PW91 gives C54 TiGe₂(100) (No. 70) (t_film = 7.6 Å) an electron work function of 4.19 eV.

DFT-r2SCAN gives the (11-20) surface of Li2Pt (P6/mmm) (8.3 Å film) an electron work function of 3.38 eV.

DFT-PBE predicts that FeCo₂Zn(110) (No. 123) (t_film = 6.1 Å) has an electron work function of 4.78 eV.

DFT (LDA) predicts that NbAlN₂(112̄0) (No. 164) (t_film = 4.3 Å) has an electron work function of 4.09 eV.

DFT-PBE predicts that TaNbP₄(010) (No. 8) (t_film = 9.7 Å) has an electron work function of 4.32 eV.

DFT-PBE gives the (100) surface of TaNbTe8 (P422) (13.3 Å film) an electron work function of 4.67 eV.

DFT-PBE predicts that Hf₂TiC₃(001) (No. 71) (t_film = 19.1 Å) has an electron work function of 3.41 eV.

PBE+D3(BJ) predicts that a two-dimensional crystal of NbSe₂ (No. 194) (4-layer) has an electron work function of 5.56 eV. Experiment gives NbSe2 (P63/mmc) a work function of 5.9 eV.

r2SCAN+D3(BJ) predicts that a two-dimensional crystal of YBr (No. 164) (3-layer) has an electron work function of 4.51 eV.

vdW-DF gives a slab cut parallel to the (110) plane of NiAl (thickness ≈ 8 Å) an electron work function of 4.52 eV.

DFT-PBEsol gives the (010) surface of Ni2GeSi (P21/m) (10.1 Å film) an electron work function of 4.77 eV.

DFT-PBE predicts that Nb₂AsP(010) (No. 44) (t_film = 5.1 Å) has an electron work function of 4.39 eV.